{"compound": "orthorhombic tridymite (SiO2)", "space_group": "C2221, no. 20", "method": "PBE0@PBE", "calculated smallest direct gap [eV]": 8.061, "measured": "SiO2 (P42/mnm): optical gap 8.75 eV (single crystal, 290 K, optical absorption threshold)"}
{"compound": "Lu2NAs", "space_group": "P3m1", "method": "PBE", "electron effective mass [m_e]": 0.27}
{"compound": "trigonal MoTaN2", "space_group": "P-3m1, no. 164", "method": "PBEsol", "density [g/cm³]": 12.40, "mean distance to the nearest neighbour [Å]": 2.186, "lattice constant a [Å]": 2.866, "lattice constant c [Å]": 5.742, "mean distance from the Ta site to its 6 nearest neighbours [Å]": 2.200}
{"compound": "tetragonal Ti2SrBaO6", "space_group": "P4/mmm, no. 123", "system": "shear strain of +4.5% between the [110] and [001] directions", "method": "r2SCAN", "mean distance to the nearest neighbour [Å]": 2.096, "shortest distance from O to its first shell of neighbours [Å]": 1.915, "longest distance from O to its first shell of neighbours [Å]": 2.043}
{"compound": "anti-Ruddlesden-Popper Sr4Sb2O", "method": "r2SCAN", "calculated band gap [eV]": 1.33}
{"compound": "tetragonal Th3Si2", "space_group": "P4/mbm, no. 127", "system": "+2% equibiaxial strain in (100), other strain components zero", "method": "r2SCAN", "density of states within about 0.2 eV of the Fermi level [states/eV per atom]": 0.848, "energy relative to the unstrained cell [meV/atom]": 13.48, "mean in-plane stress, positive in tension [GPa]": 3.947}
{"compound": "Mn4CoB2P", "space_group": "I4/mcm", "method": "PBE", "magnetic moment [μB/atom]": 1.15}
{"compound": "trigonal Sn4CuAu3", "space_group": "P-3m1, no. 164", "system": "under uniaxial strain of +1.6% in the [1-100] direction", "method": "PBEsol", "lattice constant a [Å]": 4.319, "lattice constant c [Å]": 10.81, "density [g/cm³]": 10.89, "mean distance to the nearest neighbour [Å]": 2.720, "shortest distance from Cu to its first shell of neighbours [Å]": 2.585, "longest distance from Cu to its first shell of neighbours [Å]": 2.761}
{"compound": "trigonal ordered Ge0.375Si0.625", "space_group": "P3m1, no. 156", "system": "-1% biaxial strain parallel to (0001)", "method": "Tersoff (force field)", "remark": "without LO-TO splitting", "highest zone-center phonon [cm-1]": 524}
{"compound": "orthorhombic FeGeSi", "space_group": "Fmmm, no. 69", "method": "revPBE", "remark": "doubtful: it includes the strain energy of another functional's geometry", "formation energy [eV/atom]": -0.09}
{"compound": "Li4AsH", "space_group": "I41/a", "system": "-0.75% uniaxial strain along [001]", "method": "revPBE", "hole mass (harmonic mean over directions) [m_e]": 0.916, "energy relative to the unstrained cell [meV/atom]": -0.398, "uniaxial stress, positive in tension [GPa]": -0.477}
{"compound": "orthorhombic Sn8CdAu", "space_group": "C222, no. 21", "method": "PBEsol", "lattice constant a [Å]": 6.612, "lattice constant b [Å]": 11.79, "lattice constant c [Å]": 6.590, "density [g/cm³]": 8.141, "mean distance to the nearest neighbour [Å]": 2.879}
{"compound": "monoclinic ZnMnS2", "space_group": "Cm, no. 8", "method": "PBEsol", "volume [Å³/atom]": 19.5}
{"compound": "monoclinic NiTiZr2Si4", "space_group": "Pm, no. 6", "system": "under uniaxial strain of -2% in the [010] direction", "method": "PBE", "volume [Å³/atom]": 15.5}
{"compound": "tetragonal FeCdF4", "space_group": "P4/mmm, no. 123", "method": "r2SCAN", "remark": "doubtful", "density of states within about 0.4 eV of the Fermi level [states/eV per atom]": 0.467}
{"compound": "Mg4Ni3", "space_group": "C2/m", "method": "MACE-MPA-0 (machine-learned potential)", "volume [Å³/atom]": 16.3}